First-principles data

When tetragonal ordered InP0.5As0.5 in P-4m2, no. 115 is calculated with LDA (remark: doubtful: the k-mesh, or the interpolation on it, may be too coarse), the G_H is 26.47 GPa, the VRH Young's modulus is 69.17 GPa, the elastic stiffness c11 is 99.77 GPa, the elastic stiffness c12 is 34.40 GPa, the Poisson's ratio from the Hill-averaged bulk and shear moduli is 0.306 and the empirically estimated Vickers hardness is 3.997 GPa. We ran rev-vdW-DF2 on orthorhombic lanthanum dititanate in Cmc21, no. 36 (-0.75% (001) biaxial strain) and found that its strain energy is 1.060 meV atom⁻¹ and its ⟨σ_∥⟩ (tension positive) is -1.822 GPa. We ran PBEsol on orthorhombic zirconium tin oxide ZrSnO4 in Pmn21, no. 31 (keeping the TiSnO4 lattice) (remark: doubtful: a control may not isolate what it is meant to, or may not be quite as described) and found that its computed minimum direct band gap is 3.230 eV. When trigonal ordered HgS0.5Se0.5 in P3m1, no. 156 (uniaxial strain ε = +1% along [0001]) is calculated with PBE, the average strain perpendicular to the loading direction is -0.295 %. We ran PET-OMat-S (machine-learned potential) on orthorhombic PtNiGeSi in Pmc21, no. 26 and found that its G_H is 57.36 GPa and its VRH Young's modulus is 152.6 GPa. We ran r2SCAN on HfO2 in C2/m and found that its computed minimum direct band gap is 5.796 eV. In the lab, HfO2 (monoclinic, P21/c) shows a smallest direct gap of 5.61 eV (powder, 300 K, diffuse reflectance). When monoclinic gallium indium oxide GaInO3 in C2/m, no. 12 is calculated with PBEsol, the ⟨d⟩ from the In site to its 4 NNs is 2.106 Å. We ran rigid-ion Morse (force field) on orthorhombic titanium orthosilicate (TiSiO4) in Cmmm, no. 65 and found that its G_H is 128.7 GPa and its VRH Young's modulus is 332.7 GPa. We ran AM05 on rhombohedral lead titanium hafnium oxide PbTi2HfO6 in R32, no. 155 and found that its near-Fermi-level density of states (DOS, window half-width ≈ 0.2 eV) is 0.502 states/eV per atom, its spin polarization near the Fermi level is 31.59 % and its largest local magnetic moment (spin contribution) is 0.551 μ_B. We ran HSE06@PBE on monoclinic Cd2Zn4S3Te3 in Cm, no. 8 and found that its computed minimum direct band gap is 1.297 eV. When Ni2Ge in Pnma (-3% biaxial strain in the (100) plane, other dimensions held) is calculated with r2SCAN, the near-Fermi-level density of states (DOS, window half-width ≈ 0.4 eV) is 0.413 states/eV per atom. We ran r2SCAN+D3(BJ) on tetragonal tungsten triselenide (WSe3) in P4/ncc, no. 130 (-1.5% (001) biaxial strain) and found that its electron band mass is 0.32 mₑ.